DFT results

PBEsol+DMFT gives the Rh_Nb defect in Nb₂Cu₃O₈ in P1̄, triclinic (1/4 substitution) (remark: not the ground state) a largest instantaneous d-shell magnetic moment of 1.522 μB.
r²SCAN+rVV10 gives the Cd_V defect in scheelite VLuO₄ (1/4 substitution) a net spin magnetic moment per cell of 3 μB and a maximum spin magnetic moment on a single atom of 0.695 μB.
r²SCAN gives the (100) surface of Cu2SnTe3 in Imm2 (6.5 Å film) a mean nearest-neighbour (NN) spacing of 2.565 angstrom, a z_max − z_min of the slab's atomic positions of 4.634 angstrom and a minimum atomic pair distance r_min of 2.501 angstrom.
MACE-MPA-0 (machine-learned potential) predicts that CaGeO₃ in I4/mcm, tetragonal has a ΔH_f of -2.37 eV atom⁻¹. Experimentally, CaGeO3 (P-1) has a formation enthalpy of -1280 kJ/mol (298 K, thermochemical tables).
BEEF-vdW gives Al₅Ag₄Ni in Pm, monoclinic an average DOS within approximately ±0.4 eV of the Fermi level of 0.305 states/eV per atom.
HSE06+D3 gives ZnB₂C₈N₈ in P3̄m1, trigonal a V/N of 15.3 Å^3/atom.
r²SCAN+SOC gives the Ga_Sn defect (6-fold site) in Sn₇Nb₁₀ in P3̄1m, trigonal (1/14 substitution) an average DOS within approximately ±0.4 eV of the Fermi level of 0.570 states/eV per atom.
BLYP gives the (100) facet of HfCoFeSi₂ in I4̄m2, tetragonal (7.5 Å thin film) (remark: doubtful: it includes the strain energy of another functional's geometry) a surface formation energy of 2.07 J/m².
GGA-PBEsol gives the (100) facet of AuRh₂Y₂ in P4/mbm, tetragonal (7.1 Å thin film) an average DOS within approximately ±0.2 eV of the Fermi level of 0.611 states/eV per atom.
HSE06 gives the (110) facet of AgMg₂Ca₃ in P4/mmm, tetragonal (10.5 Å thin film) an average DOS within approximately ±0.2 eV of the Fermi level of 0.687 states/eV per atom.
SevenNet-0+D3(BJ) (machine-learned potential) gives LuPO₄ in I4₁/a, tetragonal a ΔH_f of -3.10 eV atom⁻¹. As measured, LuPO4 (I41/amd) has a formation enthalpy of -1956 kJ/mol, or -3.378 eV/atom (powder, 298.15 K, oxide-melt solution calorimetry).
r²SCAN+rVV10 predicts that Ni4AgPdSn8 in C2/m has a V/N of 19.2 Å^3/atom.
CAM-B3LYP predicts that the neutral v_P defect (site 2 of 2) in beta-KP₂SbSe₆ in P2₁, monoclinic (40-atom host supercell) has a theoretical width of the largest electronic gap close to E_F of 3.918 eV, a theoretical energy separation between the highest filled and lowest empty states of 3.918 eV, a net spin magnetic moment per cell of 1 μB and a maximum spin magnetic moment on a single atom of 0.464 μB.
PET-OMAD-S (machine-learned potential) predicts that Zn₃LiIr₂Mg₂ in C222, orthorhombic has a ΔH_f of -0.27 eV atom⁻¹.
HSE06 gives InAl4P2As3 in Cm a lattice parameter a of 13.29 angstrom, a cell parameter along the b axis of 4.019 angstrom, a c of 9.826 angstrom, a ρ of 3.696 g/cm3, a mean nearest-neighbour (NN) spacing of 2.413 angstrom and a conventional unit-cell parameter β of 119.3 °.
HSE12 gives the (010) facet of CrLiGe₂O₆ in C2/c, monoclinic (8.5 Å thin film) an EA of 3.20 eV.